Calculated properties

## wurtzite gallium phosphide, under an applied pressure of 2 GPa
LDA results
calculated smallest direct gap: 1.335 eV
experiment: GaP (P63mc): band gap = 2.19 eV (nanostructure, film, 10 K, photoluminescence excitation)

## Mg₂Se₂TeZn [I4̄m2]
HSE06 results
calculated smallest direct gap: 2.633 eV

## Au₂CdS₃SeSi [Cm]
HSE06 results
calculated smallest direct gap: 1.838 eV
median optical excitation energy: 6.092 eV

## Ga2AlN3 [P3m1], +1% biaxial strain in the (0001) plane
evGW0@r2SCAN results
calculated smallest direct gap: 4.130 eV
experiment: Ga2AlN3 (alloy, P63mc): band gap = 4.09 eV (film, photoluminescence peak)

## CdO₄Sr₃ [Pm3̄m]
GW (G0W0 from r2SCAN) results
calculated smallest direct gap: 2.186 eV

## AcInOS2 [P4/nmm]
RS-DDH results
calculated smallest direct gap: 2.762 eV

## Ca₃HfO₇Sn [I4mm]
PBEsol results
calculated smallest direct gap: 3.499 eV

## MgMoO₆Te [P2₁2₁2], biaxially strained by +3% in the (001) plane, cell otherwise fixed
HSE06 results
calculated smallest direct gap: 4.364 eV

## BaZnO₂ (barium zincate) [P3₁21], uniaxial strain ∥ [0001]: +2%
r2SCANh results
calculated smallest direct gap: 3.639 eV

## CaI₄Tl₂ [C2/m]
WC results
calculated smallest direct gap: 2.984 eV

## Mg2HgSSe2 [Cmc21]
r2SCAN50 results
calculated smallest direct gap: 5.021 eV

## C₄Cl₄S₃ [P1̄], under an applied pressure of 1.5 GPa
HSE06+D3(BJ) results
calculated smallest direct gap: 3.023 eV
hole conductivity effective mass (directional harmonic mean): 3.478 mₑ

## P₃RbZn₄ [R3̄m]
HSE06 results
calculated smallest direct gap: 1.315 eV

## F₂TeZr [Pmmn], in the ThTeF₂ lattice
PBEsol results
calculated smallest direct gap: 0.218 eV

## PtS₄Sn [P4̄m2], uniaxial strain ∥ [001]: +3%
GLLB-SC results
calculated smallest direct gap: 2.491 eV

## Al₈AsN₂P₄Sb [Fmm2]
HSE06 results
calculated smallest direct gap: 0.941 eV